Calculated properties

compound  space group  system  functional  remark  result  experimental value
B2 CoGa  Pm-3m  -  r²SCAN  -  average volume per atom 12 Å3/atom  volume = 11.98 Å³/atom (diffraction)
kurnakovite (MgB3O3(OH)5·5H2O)  -  -  HSE06  -  theoretical direct band gap 7.24 eV  -
tungsten semicarbide  P-31m  (10-10) face  r²SCAN  -  surface energy γ 3.2 J/m2  -
O7 V3 Zn1  Pnma  -  r2SCANh  the magnetic order is undecided  net magnetization 0.3 μB/atom  -
Sr2(O2)F2  C2/m  -  DD-r2SCANH with spin-orbit coupling  -  smallest vertical gap relative to the band gap E_g, both from DD-r2SCANH 0.37 eV  -
Ag2 Ge2 Sr1  I4/mmm  -  r²SCAN  -  formation energy per atom -0.4 eV per atom  -
Be3 Fe1  I4/mmm  no spin  r²SCAN  -  B_0 175 GPa  -
Cu1 Mn2 O6  P-31m  -  r2SCAN+U  -  B_0 165 GPa  -
rock-salt MnO  Fm-3m  -  spin-polarised G0W0 from HSE06 (with PBEsol+U's spin-orbit coupling added)  -  CBM spin splitting (G0W0+SOC, HSE06 starting point) 0.00 eV; SOC-corrected G₀W₀ bandgap (HSE06 starting point) 3.71 eV; HSE06+G0W0+SOC energy of the lowest empty d level relative to the conduction band minimum 2.02 eV  -
Sr2Sn  Pnma  -  r²SCAN  -  density 4.25 g/cm³; decomposition energy (negative if stable) -65 meV per atom; cohesive energy E_c 3.02 eV per atom  density = 4.29 g/cm³ (NiSiTi type, X-ray diffraction)
antimony(III,V) oxide  Pna21  -  HSE06  -  theoretical E_gap 3.3 eV  band gap = 3.26 eV (powder, UV-vis absorption at room temperature)
N3 Na4 Re1  Cc  -  r²SCAN  -  shear modulus μ 19 GPa; E-modulus 50 GPa  -
Sr2NiRh  P21/m  -  r²SCAN  -  largest atomic magnetic moment 0.50 Bohr magnetons; μ_0M_s 0.00 T; magnitude of the spin polarisation of the Fermi-level density of states 0.00 %; FM stabilisation energy against the most favourable competing order -8 meV per magnetic atom  -
Fe4 Si7 Ta4  I4/mmm  -  r²SCAN  -  average volume per atom 13 Å3/atom  -
Ge2 Mn2 Nd1  I4/mmm  -  r²SCAN  -  formation energy per atom -0.6 eV per atom  -
Al1 As1 Ga1 P1  R3m  (11-20) face  r²SCAN  -  surface energy γ 0.9 J/m2  -
I8 K2 Sr3  C2/m  -  GW (G0W0 from r2SCAN)  -  theoretical E_gap 6.7 eV  -
S2 Sc4 Sn1  Cmcm  (131) face  r²SCAN  -  surface energy γ 1.0 J/m2  -
Bi14 Cr1 O24  P1  -  HSE06  -  net magnetization 0.0 μB/atom  -
O9 Sr3 Y4  R32  -  r2SCAN+rVV10  -  average volume per atom 16 Å3/atom  -
sodium metaaluminate  Fd-3m  -  r²SCAN  -  average volume per atom 16 Å3/atom  -
zinc carbodiimide  I-42d  -  HSE06  -  formation energy per atom -0.1 eV per atom  -
Cu1 Hg1 Te2  I-42d  (114) face  r²SCAN  -  surface energy γ 0.3 J/m2  -
Cs2VP4O13  I4mm  -  r2SCAN+U  -  average volume per atom 18 Å3/atom  -